As measured, MnTe (P63/mmc) has a volume of 25.20 Å³/atom (diffraction). We ran DFT (PBE) on α-MnTe and found that its volume is 23.3 A^3/atom. We ran DFT (PBEsol) on Ge1 Ni6 Si5 [Pmm2, No. 25] ((001) in-plane biaxial strain of -3.6%) and found that its volume is 11.1 A^3/atom. When HgCd7S6Te2 [P3m1] is calculated with optB88-vdW, the volume is 28.5 A^3/atom. In experiments on unstrained MoS2 (R3m), the volume is 17.61 Å³/atom (diffraction). When rhombohedral MoS2 (+1.6% uniaxial deformation along [11-20]) is calculated with r2SCAN+rVV10, the volume is 18.2 A^3/atom. When La2 Mn1 S6 Ti1 [Fm-3m, No. 225] is calculated with MACE-MPA-0 (machine-learned potential), the volume is 21.1 A^3/atom. When ZrTiS4 [P-4m2] (at 4 GPa) is calculated with r2SCAN meta-GGA, the volume is 18.8 A^3/atom. When Ge2 Ni2 Th1 [I4/mmm, No. 139] ((001) in-plane biaxial strain of -0.75%) is calculated with AM05, the volume is 16.3 A^3/atom. We ran PBE+D3(BJ) on Mo1 S4 Sn1 [P-6m2, No. 187] (+4.5% uniaxial deformation along [0001]) and found that its volume is 20.3 A^3/atom. When Li5Cl4Br [I4/mmm] (at 12 GPa) is calculated with DFT (PBEsol), the volume is 13.6 A^3/atom. In the lab, TaAl3 (I4/mmm) shows a volume of 15.75 Å³/atom (293 K, diffraction). When D022 TaAl3 [I4/mmm] is calculated with optB88-vdW, the volume is 16.1 A^3/atom. In the lab, unstrained NiFe (P4/mmm) shows a volume of 11.49 Å³/atom (diffraction). When L10 NiFe [P4/mmm, No. 123] ((110) in-plane biaxial strain of +3%) is calculated with DFT (PBEsol), the volume is 11.0 A^3/atom. When CuI (F-43m) is measured, the volume is 27.74 Å³/atom (diffraction). When gamma-CuI is calculated with rSCAN, the volume is 27.7 A^3/atom. We ran DFT (PBE) on Br1 Cl2 I1 Sr2 [R3m, No. 160] ((0001) in-plane biaxial strain of +2.4%) and found that its volume is 35.8 A^3/atom. As measured, Hf1 Pt1 Si1 (Pnma) has a volume of 15.91 Å³/atom (diffraction). When Hf1 Pt1 Si1 [Pnma, No. 62] is calculated with DFT (PBEsol), the volume is 15.8 A^3/atom. In experiments on unstrained Ni3Fe (Pm-3m), the volume is 11.14 Å³/atom (diffraction). When Ni3Fe [R-3m] (-1.5% biaxial strain in the (0001) plane) is calculated with EAM (force field), the volume is 10.5 A^3/atom. When B1 N3 Sc1 Y1 [Imm2, No. 44] is calculated with DFT (PBEsol), the volume is 11.6 A^3/atom. When unstrained NaScO2 (R-3m) is measured, the volume is 11.77 Å³/atom (diffraction). When O3-NaScO2 ((0001) in-plane biaxial strain of +1.5%) is calculated with CHGNet 0.3.0 (machine-learned potential), the volume is 12.2 A^3/atom. Experiment gives Al (Fm-3m) a volume of 16.60 Å³/atom (diffraction). When Al is calculated with DFT-LDA, the volume is 15.8 A^3/atom. Experimentally, unstrained SiC (R3m) has a volume of 10.33 Å³/atom (diffraction). We ran DFT (PBE) on 4H-SiC [P63mc] (+1.6% biaxial strain in the (0001) plane) and found that its volume is 10.8 A^3/atom. When Br1 Ca2 Cl1 H2 [P4mm, No. 99] ((001) in-plane biaxial strain of -2%) is calculated with PBE+D3(BJ), the volume is 17.5 A^3/atom. When La2 S1 Se2 [P-6m2, No. 187] ((10-10) in-plane biaxial strain of -0.5%) is calculated with DFT-LDA, the volume is 32.9 A^3/atom. As measured, YMg (Pm-3m) has a volume of 27.65 Å³/atom (diffraction). We ran PET-MAD-S 1.6 (machine-learned potential) on CsCl-type YMg and found that its volume is 27.8 A^3/atom. We ran PET-MAD-S 1.6 (machine-learned potential) on Cd1 O6 Zn5 [Cm, No. 8] ((100) in-plane biaxial strain of +1.6%) and found that its volume is 12.6 A^3/atom. Experimentally, unstrained NiSi (Pnma) has a volume of 12.15 Å³/atom (diffraction). We ran MACE-MPA-0 (machine-learned potential) on NiSi [Pmmn] (+2.4% uniaxial strain along [010]) (remark: doubtful: it relaxed to a cell whose proportions differ from the given one's by over 8%) and found that its volume is 11.6 A^3/atom. When Mo1 Ta1 W1 [Fmm2, No. 42] ((001) in-plane biaxial strain of -3%) is calculated with MACE-MPA-0 (machine-learned potential), the volume is 16.2 A^3/atom. When Hf1 O6 Pb2 Sn1 [P4/mmm, No. 123] is calculated with SevenNet-0 (machine-learned potential), the volume is 14.2 A^3/atom. We ran r2SCAN meta-GGA on Al2 As2 Ga2 P1 Sb1 [Aem2, No. 39] and found that its volume is 23.6 A^3/atom. When Mg2 Sc1 Ta1 [Pmm2, No. 25] ((001) in-plane biaxial strain of +1%) is calculated with MACE-MPA-0 (machine-learned potential), the volume is 20.8 A^3/atom. Experiment gives unstrained Si3N4 (P63/m) a volume of 10.39 Å³/atom (150 K, diffraction). When cubic Si3N4 ((110) in-plane biaxial strain of +0.8%) is calculated with r2SCAN meta-GGA, the volume is 8.4 A^3/atom. When Mn1 P1 Sb1 V1 [P3m1, No. 156] (pressurized to 2 GPa) is calculated with DFT (PBEsol), the volume is 14.8 A^3/atom. When 1H-CaAlSi ((0001) in-plane biaxial strain of +0.5%) is calculated with r2SCAN meta-GGA, the volume is 22.6 A^3/atom. We ran DFT (PBEsol) on Ga4 In3 Sb7 [R3m, No. 160] and found that its volume is 31.2 A^3/atom.